First-principles data

## nickel disilicide (space group Fm-3m), (111)-oriented surface, thickness t = 9.4 Å
PBE results
γ_surf: 1.01 J/m²

## Pb6SeSTe4 (space group Cmmm)
MACE-MPA-0 (machine-learned potential) results
bulk modulus K: 39 GPa

## RuWO4 (space group Cmmm), point defect P_O (next to 2 Ru and 1 W), 12.5% P-doped
LDA results
density of states within about 0.4 eV of the Fermi energy: 0.357 states/eV per atom

## GaScO3 (space group R-3)
HSE03 results
calculated electronic band gap: 5.70 eV

## L12 Co3Ta
PBEsol results
lattice parameter a: 3.589 angstrom
observed: a = 3.61 Å (α cP4)

## GeSSe, ultrathin sheet
optB86b-vdW results
remark: doubtful
IP: 6.06 eV

## alpha-titanium tribromide, ultrathin sheet, layer number N = 1
LDA results
density of states within about 0.2 eV of the Fermi energy: 0.758 states/eV per atom
spin polarization P close to the Fermi level: 98.26 %
largest on-site spin moment: 0.855 μB

## ordered In0.5Ga0.5Sb (space group P3m1), (11-20)-oriented surface, thickness t = 4.5 Å
PBE results
IP: 4.85 eV

## Cs4NBr (space group P-43m)
MACE-MPA-0 (machine-learned potential) results
volume: 66.5 A^3/atom

## fcc hafnium
PBEsol results
density of states within about 0.2 eV of the Fermi energy: 1.438 states/eV per atom
average Fermi velocity: 4.702 10⁵ m/s

## MnCo3 (space group Pm-3m), (111)-oriented surface, thickness t = 7.9 Å
PET-OMat-S (machine-learned potential) results
γ_surf: 2.33 J/m²

## In2TeSe (space group P63mc), sheet, 2 layers
LDA+SOC results
remark: doubtful
IP: 5.06 eV

## AgW3 (space group Cmmm), (010)-oriented surface, thickness t = 8.8 Å
PBE results
density of states within about 0.2 eV of the Fermi energy: 0.839 states/eV per atom

## NaBaPdH3 (space group P63/mmc)
PBEsol results
calculated electronic band gap: 1.33 eV

## ε-gallium(II) selenide, ultrathin sheet, 4L
PBE+D3(BJ) results
IP: 5.19 eV
observed: GaSe (P-6m2): ionisation energy 5.4 eV (ultraviolet photoemission in ultrahigh vacuum)

## HgBaO2 (space group R-3m)
PBE results
volume: 24.7 A^3/atom
observed: HgBaO2 (P6322): volume 20.59 Å³/atom (diffraction)